First-principles data

InOF (space group Fddd) by HSE06 -> computed band gap 3.11 eV
K4ZnO3 (space group Cc) by HSE06 -> computed band gap 3.15 eV
CuS (space group P-3m1) by r2SCAN -> computed band gap 0.00 eV
CsPd2Sb2 (space group I4/mmm) by r2SCAN+rVV10 -> computed band gap 0.00 eV
CeRh3 (space group Pm-3m) by r2SCAN -> computed band gap 0.00 eV; vs measured: band gap = 0 eV (a metal, no gap)
Sr5ZrTi4O15 (space group R-3m) by HSE06 -> computed band gap 3.54 eV; vs measured: SrTi0.8Zr0.2O3 (alloy, Pm-3m): band gap = 3.19 eV (nanostructure, UV-visible absorption onset)
KPb2F5 (space group Imm2) by r2SCAN -> computed band gap 4.32 eV
rhombohedral YOCl by HSE06 -> computed band gap 5.78 eV
LiPt (space group P-6m2) by r2SCAN -> computed band gap 0.00 eV
Ba2ScGaO5 (space group Imma) by PBEsol -> computed band gap 2.89 eV
Rb3VO4 (space group Pmmn) by HSE06 -> computed band gap 5.45 eV
Zr3Nb2Si3 (space group P63/mcm) by r2SCAN -> computed band gap 0.00 eV
Pt23Ag8Ge5 (space group C2) by r2SCAN+rVV10 -> computed band gap 0.00 eV
LiCu2I3 (space group Cmc21) by HSE06 -> computed band gap 3.42 eV
BaZrN2 (space group P4/nmm) by r2SCAN -> computed band gap 1.47 eV; vs measured: band gap = 1.97 eV (polycrystal, optical absorption edge)
LaIrGe (space group I41md) by HSE06 -> computed band gap 0.00 eV; vs measured: band gap = 0 eV (tI12 (LaPtSi), a metal, no gap)